First-principles data

Na3H6B (space group Cc) was studied in r2SCAN, where its volume equals 13 Å³/atom.
Within r2SCAN, EuLaO2Se (space group Cmcm) is found to have a volume of 20 Å³/atom.
Ta4Ni5Ge5 (space group I-4) was studied in r²SCAN+rVV10, where its volume equals 16 Å³/atom.
Within r2SCAN, TaMgLaBaO6 (space group P2_1/m) is found to have a volume of 13 Å³/atom.
When BaF2 (Fm-3m) is measured, the volume is 19.86 Å³/atom (diffraction). Within r2SCAN, cubic barium fluoride (space group Fm-3m) is found to have a volume of 20 Å³/atom.
In2TeCl6 (space group Fm-3m) was studied in r²SCAN+rVV10, where its volume equals 28 Å³/atom.
Within r2SCAN, CaCo3C (space group Pm-3m) is found to have a volume of 12 Å³/atom.
Within r2SCAN, WNbKO6 (space group P4_1) is found to have a volume of 16 Å³/atom.